First-principles data

According to BEEF-vdW, a neutral cadmium antisite on the zinc site (site 2 of 2) in Mg₃Cd₂Zn₂O₇ (#8) (42-atom host supercell) has a calculated widest gap near the Fermi level of 0.989 eV and a calculated gap between filled and empty levels of 0.989 eV.
At the vdW-DF3-opt2 level, cesium replacing potassium (site 1 of 2) in RbK₂BiI₆ (#146) (1/8 substitution) shows a calculated widest gap near the Fermi level of 2.831 eV and a calculated gap between filled and empty levels of 2.831 eV.
At the DD-RSH-CAM level, Ga₄BP₅ (#160) shows a calculated widest gap near the Fermi level of 1.536 eV and a calculated gap between filled and empty levels of 1.536 eV.
At the v2-sregTM level, arsenic replacing selenium (next to 3 Bi) in Ba₂Bi₂Se₅ (#164) (1/20 substitution) shows a calculated widest gap near the Fermi level of 0.258 eV and a calculated gap between filled and empty levels of 0.097 eV.
In experiments on undoped Ag2SnTe3 (phase not stated), the band gap is 0.08 eV (thermal gap, transport). According to r2SCAN, Zn substituting for Ag (site 1 of 3) in Ag2SnTe3 (Fdd2) (1 in 8) has a calculated widest gap near the Fermi level of 0.557 eV and a calculated gap between filled and empty levels of 0.000 eV.
At the r²SCAN+D3(BJ) level, a neutral missing sulfur atom (site 4 of 5) in Hf₂Sn₃S₁₀ (#164) (45-atom host supercell) shows a calculated widest gap near the Fermi level of 0.892 eV and a calculated gap between filled and empty levels of 0.892 eV.
At the CAM-B3LYP level, As substituting for B in Mg3BN3 (P63/mmc) (1 in 8) shows a calculated widest gap near the Fermi level of 5.066 eV and a calculated gap between filled and empty levels of 5.066 eV.
At the HSE06 level, iodine replacing tellurium (next to 4 Hg) in CdHgSeTe (#115) (1/8 substitution) shows a calculated widest gap near the Fermi level of 0.443 eV and a calculated gap between filled and empty levels of 0.000 eV.
According to B3PW91, In₅AlP₅Sb (#156) has a calculated widest gap near the Fermi level of 0.347 eV and a calculated gap between filled and empty levels of 0.347 eV.
According to r2SCAN, a neutral native zinc interstitial in Mg₂Zn₃S₃Te₂ (#160) (30-atom host supercell) has a calculated widest gap near the Fermi level of 1.000 eV and a calculated gap between filled and empty levels of 1.000 eV.
At the LC-ωPBE level, La3CrAlS7 (P63) (remark: doubtful) shows a calculated widest gap near the Fermi level of 4.050 eV.
At the DD-r²SCANH level, wolframite-type InVO4 (P2/c) shows a calculated widest gap near the Fermi level of 3.300 eV and a calculated gap between filled and empty levels of 3.300 eV.
According to r²SCAN+D3(BJ), In₂Ga₆P₇As (#160) has a calculated widest gap near the Fermi level of 1.299 eV and a calculated gap between filled and empty levels of 1.299 eV.
At the r²SCAN+D3(BJ)-ATM level, copper replacing tantalum in double perovskite strontium aluminum tantalate (doped with 25% copper) shows a calculated widest gap near the Fermi level of 3.811 eV and a calculated gap between filled and empty levels of 0.155 eV.
Experimentally, undoped CsAgPSe3 (P21/c) has a band gap of 2.55 eV (powder, 295 K, diffuse reflectance). At the N12-SX level, a neutral missing selenium atom (site 3 of 3) in CsAgPSe₃ (#14) (24-atom host supercell) shows a calculated widest gap near the Fermi level of 2.744 eV and a calculated gap between filled and empty levels of 2.744 eV.
At the HSE06 level, yttrium replacing strontium in Sr₂OsO₆ (#147) (1/6 substitution) (remark: doubtful: the cells may be in different spin or electronic states, so their differences needn't come from the stated change) shows a calculated widest gap near the Fermi level of 1.887 eV and a calculated gap between filled and empty levels of 0.000 eV.
According to r²SCAN+rVV10, Mn substituting for Hf in HfGeO4 (I41/a) (1 in 4) has a calculated widest gap near the Fermi level of 1.418 eV and a calculated gap between filled and empty levels of 1.418 eV.
At the r2SCAN level, Sc6InAlN8 (P-42m) shows a calculated widest gap near the Fermi level of 2.592 eV and a calculated gap between filled and empty levels of 2.592 eV.
Measurements on undoped CuAlTe2 (chalcopyrite, I-42d) find a band gap of 2.06 eV (300 K). At the HSE06 level, tungsten replacing copper in chalcopyrite copper aluminum ditelluride (1/8 substitution) (remark: doubtful) shows a calculated widest gap near the Fermi level of 0.619 eV and a calculated gap between filled and empty levels of 0.619 eV.
At the HSE06 level, fluorine replacing oxygen (next to 6 Sr) in Sr₃CaO₄ (#221) (1/16 substitution) shows a calculated widest gap near the Fermi level of 4.809 eV and a calculated gap between filled and empty levels of 0.000 eV.
According to HSEsol, Sb₂AsS₂ (#12) has a calculated widest gap near the Fermi level of 0.596 eV and a calculated gap between filled and empty levels of 0.596 eV.
At the HSE06 level, YSc₂GaN₄ (#6) shows a calculated widest gap near the Fermi level of 2.832 eV and a calculated gap between filled and empty levels of 2.832 eV.
According to HSE06, iron replacing platinum in Cs₂PtH₄ (#136) (1/4 substitution) has a calculated widest gap near the Fermi level of 2.613 eV, a calculated gap between filled and empty levels of 2.613 eV, a net spin moment of the cell of 2 μB and a largest spin moment on one atom of 2.049 μB.
At the HSE06 level, Li₂Ba₂SbBi (#187) shows a calculated widest gap near the Fermi level of 1.185 eV and a calculated gap between filled and empty levels of 1.185 eV.